Simulation summary

| compound | space group | case | method | remark | result | experiment |
|---|---|---|---|---|---|---|
| TaC | - | (11-20) film, about 8 Å thick, with Nb for the outermost Ta | PBEsol | doubtful | density of states within about 0.2 eV of the Fermi energy 0.399 states/eV per atom | - |
| In2SeS | P3m1 | sheet, 2 layers | PBE+D3(BJ) | - | conduction band minimum below the vacuum level 4.49 eV | - |
| 3C-GaP | - | - | PBE+D3 | - | isotropic shear modulus μ (Hill approximation) 49.79 GPa; Young's modulus (Voigt–Reuss–Hill average) 122.5 GPa; c11 123.0 GPa; c12 52.08 GPa; c44 62.50 GPa; VRH Poisson's ratio 0.230 | shear modulus = 56.5 GPa, Young's modulus = 142.9 GPa (zincblende, isotropic polycrystal average), C11 = 140.5 GPa (cubic), C12 = 62 GPa, C44 = 70.47 GPa (single crystal, 300 K), Poisson's ratio = 0.307 (zincblende) |
| Ti4HfC2N3 | Cm | neutral Ti vacancy (site 1 of 4), 30-site supercell | PBE | - | mean radial displacement of the defect's first coordination shell (positive outward) 0.098 angstrom; largest displacement magnitude among host-lattice atoms 0.123 angstrom | - |
| 1T-SnSe2 | - | isolated sheet, 5 monolayers | PBE+D3(BJ) | - | E_vac − E_VBM 5.81 eV | - |
| Sn3SiGe2N8 | Pm | - | PBEsol | - | E_mix (ref. Si2GeN4 and Sn2GeN4, both P21/m) 56.18 meV per atom | - |
| YLaB4C4 | P4/m | - | PET-MAD-S 1.6 (machine-learned potential) | - | bulk modulus B 153 GPa | - |
| orthorhombic NiGe | Pnma | (010) surface, 7.0 Å film | PBE | - | E_vac − EF 4.53 eV | - |
| MgLi7 | P-6m2 | neutral H interstitial defect, 48-site supercell | r²SCAN | - | density of states within about 0.4 eV of the Fermi energy 0.400 states/eV per atom | - |
| Ga4Se3S | - | neutral Se-on-Ga antisite (site 4 of 4) in a sheet, 32-atom cell | r²SCAN | - | total spin moment per cell 1 μB; maximum local spin moment 0.209 μB | - |
| PdAs2 | I4/mmm | isolated sheet, 5 monolayers | LDA | - | E_vac − EF 4.84 eV | - |
| PbF2 | Fm-3m | (111) surface, 10.4 Å film | LDA | - | theoretical bandgap 4.10 eV | bulk PbF2 (cubic, Fm-3m): band gap = 5.0 eV |
| WNbS3Se | C2/m | isolated sheet, 2 monolayers | vdW-DF-C09 | - | E_vac − EF 5.96 eV | - |
| Ba5SrGaBiO2 | Pmm2 | - | r²SCAN | - | density of states within about 0.4 eV of the Fermi energy 0.317 states/eV per atom | - |
| Mo5W | C2/m | (100) slab, 11.5 Å slab | EAM (force field) | - | surface energy σ 2.55 J/m2 | - |
| NbTaAsP | Imm2 | (100) slab, 8.4 Å slab | PBEsol | - | E_vac − EF 4.79 eV | - |
| YS | - | (001)-oriented film, about 11 Å thick, with lanthanum in place of the outermost yttrium | PBEsol | - | average nearest-neighbor distance 2.739 angstrom; thickness between the outermost atoms 8.705 angstrom; nearest-neighbour separation between a substitutional atom and the host film 2.739 angstrom | - |
| β-Si3N4 | P6_3/m | Ce-on-Si substitution, 1 out of 12 | PBE | - | lattice constant a 7.854 angstrom; lattice parameter c 2.995 angstrom; mean distance between the dopant and its 4 nearest neighbours 2.131 angstrom; ΔV_atom/V_atom 6.662 % | - |
| ordered Ta0.75Nb0.25S2 | P-3m1 | isolated sheet, 3 monolayers | r²SCAN+D3(BJ) | doubtful | density of states within about 0.2 eV of the Fermi energy 0.484 states/eV per atom | - |
| In3P2As | I-4m2 | (100) surface, 6.4 Å film | PBE | - | average nearest-neighbor distance 2.583 angstrom; height difference between the highest and lowest nuclei in the film 4.881 angstrom; shortest interatomic distance d_min 2.550 angstrom | - |
| 2H-NbS2 | - | isolated sheet, 2 monolayers | vdW-DF-C09 | - | theoretical bandgap 0.00 eV | bulk NbS2 (P63/mmc): band gap = 0 eV (a metal, no gap) |
| Al4Ni3Co | P4/mmm | Rh-on-Co substitution, 1 out of 4 | PBEsol | doubtful | total spin moment per cell 0.360 μB | - |
| ZnO | - | (10-10)-oriented film, about 11 Å thick, with magnesium in place of the outermost zinc | HSE06@PBE | - | E_vac − E_VBM 6.64 eV | - |
| KCsO | F-43m | (110) slab, 9.3 Å slab | MACE-MPA-0 (machine-learned potential) | - | surface energy σ 0.09 J/m2 | - |
| Al10GaInN6P6 | P1 | - | SevenNet-0 (machine-learned potential) | - | volume 15.5 A^3/atom | - |
| CuPt-ordered In0.5Ga0.5P | - | Hg-on-In substitution, 1 out of 7 | PBEsol | - | theoretical largest spacing between adjacent energy levels near the Fermi level 0.376 eV; theoretical ε(lowest unoccupied) − ε(highest occupied) 0.000 eV | undoped In0.5Ga0.5P (CuPt-ordered, R3m): band gap = 1.8 eV (298 K, spontaneously ordered sample, approximate value) |
| AgP2 | P21/c | Se substituting for P (5-fold site), 1 in 16 | LDA | doubtful: it includes the strain energy of another functional's geometry | substitution energy E_sub 0.82 eV | - |
| BaPtAs | P213 | - | PBEsol | - | volume 25.3 A^3/atom | - |
| Zr3CN2 | I4/mmm | (001) surface, 6.9 Å film | PBEsol | - | density of states within about 0.2 eV of the Fermi energy 0.249 states/eV per atom | - |
| BiSbSe2Te | P2/m | sheet, 1 layer | HSE06@PBE | - | conduction band minimum below the vacuum level 4.47 eV | - |
| FeSb | P6_3/mmc | - | PBE | - | theoretical bandgap 0.00 eV | - |
| SnRbCsBr4Cl2 | I-4m2 | - | TPSS | doubtful: it includes the strain energy of another functional's geometry | enthalpy of formation -1.43 eV/atom | - |